formula; symmetry; case; method; remark; result; experiment
ScIrGa2; Cmcm; -; HISS; -; D(E) averaged from about 0.2 eV below to about 0.2 eV above EF 0.430 states/eV per atom; -
Sc3AlC; P63/mmc; on the lattice of Sc3AlO; r²SCAN+rVV10; -; D(E) averaged from about 0.2 eV below to about 0.2 eV above EF 0.333 states/eV per atom; -
CaScAu2Ga2; P-3m1; P = 2 GPa; r²SCAN+SOC; -; D(E) averaged from about 0.2 eV below to about 0.2 eV above EF 0.371 states/eV per atom; -
LaInN; P4/nmm; -; HSE06; -; computed energy gap 0.00 eV; -
4H-ZnS; P63mc; uniaxially strained by +0.5% along [0001]; Stillinger-Weber (force field); -; "strain energy Es 0.092 meV atom⁻¹; tension-positive uniaxial stress 0.321 GPa"; -
YCuZnAl; R3m; -; PET-MAD-S 1.6 (machine-learned potential); -; B0 78 GPa; -
LaTaN2O; Pmc21; -; DD-RSH-CAM; -; computed minimum direct band gap 2.665 eV; LaTaN2O (alloy, Imma): band gap = 2.0 eV (optical measurement)
CsCu4S3; P4/mmm; -; r2SCAN; doubtful; bulk resistivity at room temperature 103.3 micro-ohm cm; -
Mo4Al; I4/m; -; PET-OMat-S (machine-learned potential); -; ΔEf -0.11 eV atom⁻¹; -
Cu2OSe; I-42d; -; PBEsol; -; D(E) averaged from about 0.2 eV below to about 0.2 eV above EF 0.873 states/eV per atom; -
Sc2AlN3; C2/m; on the lattice of Sc2GaN3; HSE06; -; computed minimum direct band gap 2.446 eV; -
Pb2CdO2I2; C2/m; -; r²SCAN+rVV10; -; computed energy gap 2.54 eV; -
HfVSe2Te2; P-6m2; at the lattice parameters of HfMoSe2Te2; BEEF-vdW; -; lowest q = 0 optical phonon frequency ν_opt (minus sign if imaginary) 14.76 cm-1; -
Hf3MoZr2C2N4; Amm2; -; r2SCAN; -; "density 10.41 g/cm^3; average distance from each atom to its closest neighbor 2.235 angstrom; length of lattice vector a 4.560 angstrom; b-axis length 4.558 angstrom; unit-cell parameter c 13.72 angstrom; mean bond length at the Hf site for 6-fold coordination 2.269 angstrom"; -
SrPt2SiAl; I-4m2; -; MS0; -; volume 19.1 Å³/atom; -
ZnPb3S2Se2; Pmm2; -; HISS; -; CBM effective mass 0.15 m0; -
cassiterite (SnO2); -; -; PBEsol+D3(BJ); -; computed energy gap 1.11 eV; band gap = 3.7 eV (n-type)
BaSrCa2Sb2O; I4mm; -; MACE-MPA-0 (machine-learned potential); without LO-TO splitting; highest-frequency Γ mode without LO–TO splitting 284 cm-1; -
Fr5CuO2Po; P4/mmm; uniaxially strained by +1.5% along [110]; v2-sregTM; doubtful: the gap is so narrow that the bands may be crossed or inverted; computed energy gap 0.06 eV; -
MgScIrRh; F-43m; -; PET-OMAD-S (machine-learned potential); -; B0 146 GPa; -
Sr2YAgSe4; P2/m; P = 8 GPa; DD-PBE0; -; computed energy gap 1.32 eV; -
BaBi2S6; P-31m; -; PBEsol; -; B0 34 GPa; -
C15 ZrCo2; Fd-3m; uniaxially strained by -0.8% along [001]; r2SCAN; -; "basal-plane resistivity due to electron-phonon scattering at room temperature 44.92 micro-ohm cm; c-axis resistivity due to electron-phonon scattering at room temperature 45.36 micro-ohm cm; electron-phonon coupling parameter 0.557; average distance an electron travels between collisions at room temperature 2.074 nm"; -
Zr6Ti4CuAg; I4/mmm; -; optB86b-vdW; -; D(E) averaged from about 0.4 eV below to about 0.4 eV above EF 1.189 states/eV per atom; -